{"formula": "SnMgO2", "case": "sheet, +1% biaxial strain in its plane", "xc": "DFT (r2SCAN)", "remark": "doubtful", "hole mass (harmonic mean over directions) [m_e]": 1.528}
{"formula": "MoVB2", "sg": "I41md", "xc": "MACE-MPA-0 (machine-learned potential)", "lowest optical phonon at the zone centre (negative if imaginary) [cm⁻¹]": 133.8}
{"formula": "Pb3NSb", "sg": "No. 221", "xc": "DFT (PBEsol)", "remark": "without LO-TO splitting", "highest zone-center phonon [cm-1]": 75}
{"formula": "ZrWSi2", "sg": "Pmmm", "xc": "optB88-vdW", "density of states within about 0.2 eV of the Fermi level [states/eV per atom]": 0.547, "mean Fermi velocity [10⁵ m/s]": 5.453}
{"formula": "HfNiSi4", "sg": "No. 166", "xc": "DFT-LDA", "density of states within about 0.2 eV of the Fermi level [states/eV per atom]": 0.329}
{"formula": "Zn3P2", "sg": "No. 224", "lab value": "Zn3P2 (P42/nmc): volume = 18.59 Å³/atom (diffraction)", "xc": "DFT (PBEsol)", "volume [Å³/atom]": 17.8}
{"formula": "GaAlO3", "sg": "R3c", "xc": "PET-OMAD-S+D3(BJ) (machine-learned potential)", "volume [Å³/atom]": 9.0}
{"formula": "Co", "sg": "Fm-3m", "lab value": "volume = 11.13 Å³/atom (diffraction)", "xc": "optB86b-vdW", "volume [Å³/atom]": 10.6}
{"formula": "TaSe2", "case": "free-standing 2D crystal", "xc": "DFT (PBEsol)", "density of states within about 0.2 eV of the Fermi level [states/eV per atom]": 0.790}
{"formula": "Cu2InAlS4", "sg": "I-4", "case": "+2% biaxial strain in the (001) plane", "xc": "DFT (PBE)", "strain normal to the (001) plane [%]": -2.499}
{"formula": "WNb3S7Se", "sg": "No. 156", "case": "1.5 GPa", "xc": "PBE+D3(BJ)", "lattice constant a [Å]": 3.260, "lattice constant c [Å]": 23.70, "density [g/cm³]": 5.833, "mean distance to the nearest neighbour [Å]": 2.453, "shortest distance from S to its first shell of neighbours [Å]": 2.425, "longest distance from S to its first shell of neighbours [Å]": 2.455}
{"formula": "Zn5S4Se", "sg": "No. 119", "case": "biaxially strained by +1.2% in the (001) plane", "xc": "mBJ", "hole mass (harmonic mean over directions) [m_e]": 0.550}
{"formula": "MgMnTe2", "sg": "No. 115", "case": "uniaxially strained by +1.2% along [001]", "xc": "DFT (PBE)", "lattice constant a [Å]": 4.497, "lattice constant c [Å]": 6.471, "density [g/cm³]": 4.243, "mean distance to the nearest neighbour [Å]": 2.749, "shortest distance from Te to its first shell of neighbours [Å]": 2.727, "longest distance from Te to its first shell of neighbours [Å]": 2.814}
{"formula": "Al2AgCu", "sg": "No. 187", "xc": "DFT (PBEsol)", "resistivity times mean free path, ρλ (mean over directions) [10⁻¹⁶ Ω m²]": 10.03, "resistivity times mean free path, ρλ (in the basal plane) [10⁻¹⁶ Ω m²]": 9.515, "resistivity times mean free path, ρλ (along c) [10⁻¹⁶ Ω m²]": 11.24, "Poisson's ratio (Hill average)": 0.356, "longitudinal speed of sound in a polycrystal [km/s]": 5.005, "transverse speed of sound in a polycrystal [km/s]": 2.364}
{"formula": "MgScAlO4", "sg": "No. 160", "case": "uniaxially strained by -0.8% along [11-20]", "xc": "DFT (PBE)", "volume [Å³/atom]": 11.1}
{"formula": "Ta2NbAsO10", "sg": "No. 6", "case": "10 GPa", "xc": "DFT (r2SCAN)", "calculated smallest direct gap [eV]": 1.481}
{"formula": "Lu4Ag2LiCuS8", "sg": "No. 8", "case": "biaxially strained by -1.5% in the (001) plane", "xc": "PBEsol+D3(BJ)", "remark": "doubtful", "electron effective mass [m_e]": 0.70}
{"formula": "ZnO", "case": "uniaxially strained by +0.5% along [0001]", "lab value": "unstrained ZnO (P63mc): volume = 11.90 Å³/atom (293 K, diffraction)", "xc": "PET-OMat-S (machine-learned potential)", "volume [Å³/atom]": 12.4}
{"formula": "breithauptite (NiSb)", "sg": "No. 194", "xc": "LAK", "density of states within about 0.2 eV of the Fermi level [states/eV per atom]": 0.406, "mean Fermi velocity [10⁵ m/s]": 7.595}
{"formula": "InGa5N6", "sg": "No. 8", "case": "at the lattice parameters of InAl5N6", "xc": "DFT (PBE)", "electron effective mass [m_e]": 0.16}
{"formula": "Sr2ZrTiO6", "sg": "No. 99", "xc": "DFT (r2SCAN)", "remark": "doubtful: it includes the strain energy of another functional's geometry", "energy relative to the P4/mmm structure [meV/atom]": 6.24}
{"formula": "A15 Ti3Ir", "sg": "No. 223", "case": "-2.4% strain along [111], no Poisson relaxation", "xc": "DFT (PBE)", "remark": "without LO-TO splitting", "highest zone-center phonon [cm-1]": 331}
{"formula": "LuFe6Ge3Si3", "sg": "No. 187", "case": "uniaxially strained by +0.8% along [0001]", "xc": "vdW-DF-C09", "magnetic moment [μB/atom]": 0.54}
{"formula": "MnGaAlS4", "case": "free-standing 2D crystal, in-plane uniaxial ε = +4.5%, ⊥ shortest lattice translation", "xc": "DFT (PBE)", "mean distance to the nearest neighbour [Å]": 2.326, "height between the outermost atoms [Å]": 9.065, "shortest distance from Al to its first shell of neighbours [Å]": 2.204, "longest distance from Al to its first shell of neighbours [Å]": 2.388, "transverse strain in the plane [%]": -1.654}
{"formula": "Ba2SnZrO6", "sg": "P4/mmm", "xc": "DFT (PBE)", "electron effective mass [m_e]": 0.40}
{"formula": "Pb5CdTe6", "sg": "No. 12", "case": "uniaxially strained by -2% along [100]", "xc": "GFN1-xTB (tight binding)", "volume [Å³/atom]": 29.9}
{"formula": "Ru7B3", "sg": "No. 186", "case": "biaxially strained by -1% in the (10-10) plane", "xc": "DFT (r2SCAN)", "density of states within about 0.4 eV of the Fermi level [states/eV per atom]": 0.804, "energy relative to the unstrained cell [meV/atom]": 3.626, "mean in-plane stress, positive in tension [GPa]": -5.055}
{"formula": "Lu2GaAlO6", "sg": "C2/m", "xc": "revTPSS", "calculated smallest direct gap [eV]": 3.902}
{"formula": "Tc2N", "sg": "No. 194", "xc": "LAK", "density of states within about 0.2 eV of the Fermi level [states/eV per atom]": 0.488}
{"formula": "HfVN2", "sg": "No. 187", "xc": "DFT (PBE)", "remark": "without LO-TO splitting", "highest zone-center phonon [cm-1]": 641}
{"formula": "CaF2-type NiSi2", "xc": "PET-OMAD-S (machine-learned potential)", "bulk modulus [GPa]": 155}
{"formula": "BaSrLaRuO6", "sg": "No. 146", "case": "biaxially strained by -3% in the (0001) plane", "xc": "AM05", "largest spin moment on one atom [μB]": 1.870}